Calculated properties

## cubic WO₃, -1.5% (001) biaxial strain
GGA-PBE results
remark: without LO-TO splitting
highest zone-center phonon frequency: 605 cm⁻¹

## cubic CsSrI₃ (Pm3̄m)
AM05 results
remark: without LO-TO splitting
highest zone-center phonon frequency: 150 cm⁻¹

## TaRuCoAl (P4mm)
PET-OMat-S (machine-learned potential) results
remark: without LO-TO splitting
highest zone-center phonon frequency: 358 cm⁻¹

## tetragonal ordered HgSe₀.₂₅Te₀.₇₅ (P4̄m2)
r²SCAN results
remark: without LO-TO splitting
highest zone-center phonon frequency: 147 cm⁻¹

## CaPd2 (Fd-3m), on the lattice of BaPd2
PET-OMat-S (machine-learned potential) results
remark: without LO-TO splitting
highest zone-center phonon frequency: 162 cm⁻¹

## rhombohedral BiSbSe₂Te (R3m)
MACE-MPA-0+D3(BJ) (machine-learned potential) results
remark: without LO-TO splitting
highest zone-center phonon frequency: 189 cm⁻¹
measured: highest zone-centre phonon = 186.6 cm⁻¹ (5 K, polarised Raman scattering)

## Ti2NbN3 (C2/m)
MACE-MPA-0 (machine-learned potential) results
remark: without LO-TO splitting
highest zone-center phonon frequency: 561 cm⁻¹

## rhombohedral ZnSiN₂ (R3m), -1.6% (0001) biaxial strain
GGA-PBEsol results
remark: without LO-TO splitting
highest zone-center phonon frequency: 1019 cm⁻¹